Computed values

With r2SCANh, we obtain for Cu2B2Se3S (space group C2) (remark: without LO-TO splitting) a highest phonon wavenumber at q = 0 (without LO–TO splitting) of 631 cm-1.

Calculations on low clinoenstatite magnesium metasilicate with r2SCAN (remark: without LO-TO splitting) yield a highest phonon wavenumber at q = 0 (without LO–TO splitting) of 1152 cm-1. As measured, MgSiO3 (R-3) has a highest zone-centre phonon of 802 cm⁻¹ (powder, 293 K, Raman spectroscopy).

Calculations on LiYF4 (space group I41/a) with r2SCAN0 (remark: without LO-TO splitting) yield a highest phonon wavenumber at q = 0 (without LO–TO splitting) of 478 cm-1. In the lab, LiYF4 (I41/a) shows a highest zone-centre phonon of 447 cm⁻¹ (Raman).

Calculations on MgCdGe2P4 (space group I-4) with HSEsol (remark: without LO-TO splitting) yield a highest phonon wavenumber at q = 0 (without LO–TO splitting) of 402 cm-1.

With r2SCAN, we obtain for Li2ZnSnS4 (space group Pmn2_1) (remark: without LO-TO splitting) a highest phonon wavenumber at q = 0 (without LO–TO splitting) of 403 cm-1.

With PBE0, we obtain for m-lithium zirconate (remark: without LO-TO splitting) a highest phonon wavenumber at q = 0 (without LO–TO splitting) of 749 cm-1.

Calculations on Sr4Nb2O9 (space group P-3c1) with r2SCAN (remark: without LO-TO splitting) yield a highest phonon wavenumber at q = 0 (without LO–TO splitting) of 743 cm-1.

Calculations on Gd3YO6 (space group R-3) with r2SCAN (remark: without LO-TO splitting) yield a highest phonon wavenumber at q = 0 (without LO–TO splitting) of 605 cm-1.

With r2SCANh, we obtain for Li4TeO5 (space group P-1) (remark: without LO-TO splitting) a highest phonon wavenumber at q = 0 (without LO–TO splitting) of 764 cm-1.

With r2SCAN0, we obtain for orthorhombic perovskite barium metaplumbate (remark: without LO-TO splitting) a highest phonon wavenumber at q = 0 (without LO–TO splitting) of 695 cm-1.

With r2SCAN, we obtain for BaY2ZnO5 (space group I4/mcm) (remark: without LO-TO splitting) a highest phonon wavenumber at q = 0 (without LO–TO splitting) of 675 cm-1.

With r2SCANh, we obtain for AgCu2TaS4 (space group P-42m) (remark: without LO-TO splitting) a highest phonon wavenumber at q = 0 (without LO–TO splitting) of 422 cm-1.